Computed values

magnesium orthostannate (Mg2SnO4) (#122) by DFT (PBEsol) -> theoretical band gap 2.1 eV
W2MoSe4Te2 (#156), -0.75% equibiaxial strain in (0001) by HSE06+D3 -> theoretical band gap 1.0 eV
Pb2HgS2Te (I-4m2) by HSE06 hybrid DFT -> theoretical band gap 0.9 eV
PbSnO3 (C2/m) by LAK (remark: doubtful: the k-points may have missed a band edge, or a crossing of bands) -> theoretical band gap 2.7 eV [experimental value: PbSnO3 (Fd-3m): band gap = 2.8 eV (powder, UV-vis diffuse reflectance)]
VGeO4 (#82) by HSE06 hybrid DFT -> theoretical band gap 2.8 eV
MnCo2Ga3 (#123) by r2SCAN meta-GGA -> theoretical band gap 0.0 eV
ZnSnCl6 (#148), +3% equibiaxial strain in (0001) by HSE06 hybrid DFT -> theoretical band gap 3.1 eV
Ni2In-type Mn2Sn (P63/mmc), spins alternating (11-20) planes by vdW-DF-C09 -> theoretical band gap 0.0 eV
Cu2InAlO4 (P2/m), +0.5% biaxial strain in the (100) plane by r2SCAN meta-GGA -> theoretical band gap 1.4 eV
Ca3Sc2O6 (I4/mmm), on the lattice of Ca3Ga2O6 by HSE06 hybrid DFT -> theoretical band gap 4.5 eV
Pb5Te2I6 (#12) by HSE06 hybrid DFT -> theoretical band gap 1.5 eV
BaIn2O4 (#166), +5.4% [1-100]/[11-20] shear strain by DFT-LDA -> theoretical band gap 1.0 eV [experimental value: unstrained BaIn2O4 (monoclinic, P21/c): band gap = 2.8 eV (powder, diffuse reflectance)]